Calculated properties

Compound & Space group & Case & Functional & Remark & Result & lab value \\
\hline
M-type GdTaO₄ & C2/c & - & DFT-PBEsol & - & a-axis length 6.993 Å; b 11.01 Å; c-axis length 5.063 Å; ρ_calc 8.963 g/cm^3; mean nearest-neighbour distance 1.967 Å; angle β between the conventional lattice vectors a and c 130.1 ° & b = 11.07 Å (on the paper's own axes) \\
CrPt₄PdP & P4/mmm & - & PBEsol+DMFT & - & largest long-lived d-shell local moment in the paramagnetic state 3.759 μ_B; maximum short-time (τ = 0) d-shell moment 3.950 μ_B & - \\
Sn₃PtS₇Se & Cm & Sb_{S} defect (site 4 of 5), 1-in-14 replacement & vdW-DF-cx & - & calculated largest eigenvalue gap in the neighborhood of the Fermi level 0.218 eV; calculated energy separation between the highest filled and lowest empty states 0.000 eV & - \\
TiAl₃ & I4/mmm & Au_{Al} defect (site 5 of 5), 2.08% Au substitution & DFT-PBEsol & - & DOS near E_F (about ±0.4 eV) 0.409 states/eV per atom & - \\
Pt₈Si & I4/mmm & - & PET-MAD-S 1.6 (machine-learned potential) & - & formation energy from the elements -0.1 eV per atom & - \\
(100) Ga₂AlN₂P surface & Imm2 & slab thickness = 8.5 Å & DFT-HSE06 & - & calculated lowest direct bandgap 2.678 eV & - \\
HfTiIr₄Ga₂ & Cmmm & - & PET-OMat-S (machine-learned potential) & - & cell volume per atom 15 Å^3/atom & - \\
Ru₅Ni₃ & C2/m & - & DFT-PBEsol & - & formation energy from the elements 0.2 eV per atom & - \\
Y₃Sc₂SiTe₅ & C2/m & - & HISS & doubtful: it includes the strain energy of another functional's geometry & ΔH_mix relative to Sc₅SiTe₅ (C2/m) and Y₅SiTe₅ (C2/m) 11.10 meV atom⁻¹ & - \\
Ca2AuGa & P4/mmm & - & DFT-r2SCAN & - & frequency of the lowest Γ-point optical mode (negative values denote imaginary frequencies) 74.52 1/cm & - \\
(010) Mn₂Fe₂Co surface & Fmmm & slab thickness = 3.9 Å & DFT-PBEsol & - & calculated band gap 0.0 eV & - \\
KCu2NbSe4 & Pm & Sb substituting for Se (next to 1 Cu and 1 Nb), 1 in 16 & vdW-DF-cx & - & total magnetization of the cell 1 μ_B; max. atomic spin moment m_s 0.553 μ_B & - \\